Co3CuAl2 [#99], under biaxial strain of -3% in the (001) plane
functional: DFT-r2SCAN
net magnetic moment μ: 0.50 μB per atom

Rb3NaAuICl2 [#6], [100]–[010] shear strain: +1.5%
functional: PBEsol+D3
strain energy per atom: 0.189 meV/atom
stress in shear: 0.114 GPa

ZnTaN2 [I41/amd]
functional: DFT-PBEsol
density of electronic states g(E) within roughly 0.2 eV on either side of the Fermi level: 0.229 states/eV per atom
Voigt–Reuss–Hill shear modulus: 126.6 GPa
VRH Young's modulus: 328.4 GPa
second-order elastic constant C11: 543.7 GPa
second-order elastic constant C12: 225.1 GPa
second-order elastic constant C13: 139.1 GPa

TiV2MoO6 [#146], under biaxial strain of +1.2% in the (11-20) plane
functional: MS-B86bl
remark: doubtful
net magnetic moment μ: 0.20 μB per atom

LaTeF [#129]
functional: DFT-r2SCAN
remark: without LO-TO splitting
highest phonon wavenumber at q = 0 (without LO–TO splitting): 268 cm^-1

CsBaGaCl6 [#149]
functional: MACE-MPA-0+D3(BJ) (machine-learned potential)
formation energy: -1.97 eV per atom

2H-vanadium diselenide
functional: HSE06+D3(BJ)
maximum local spin moment: 1.167 μ_B

AuNCO [#11]
functional: HSE06+D3
theoretical band-gap energy: 3.84 eV

SrScAgTe3 [#63]
functional: DFT-r2SCAN
remark: doubtful
ε(0): 23.5

sodium bromide [#136]
functional: DFT-PBEsol
atomic volume: 36.3 Å3/atom
experimental value: NaBr (Fm-3m): volume = 26.65 Å³/atom (305 K, diffraction)

CsRbPdCl4 [#47]
functional: N12
remark: doubtful
electron effective mass: 1.68 mₑ

Y3AlO [#221]
functional: DFT-r2SCAN
density of electronic states g(E) within roughly 0.2 eV on either side of the Fermi level: 0.581 states/eV per atom
Voigt–Reuss–Hill shear modulus: 54.63 GPa
VRH Young's modulus: 136.2 GPa
second-order elastic constant C11: 161.1 GPa
second-order elastic constant C12: 53.56 GPa
second-order elastic constant C44: 55.20 GPa

Cd3Zn5O8 [P3m1]
functional: SOGGA
formation energy: -1.21 eV per atom

HfAuGa [#216]
functional: DFT-HSE06
highest phonon frequency at q = 0 for the cell used in the calculation: 196.2 cm^-1

Hf3SSe3Te2 [#156]
functional: r²SCAN+D3(BJ)
formation energy: -1.40 eV per atom

Zr4Ta4Se3S [#107], lattice parameters set to Ti4Ta4Se3S values
functional: rev-vdW-DF2
theoretical band-gap energy: 0.00 eV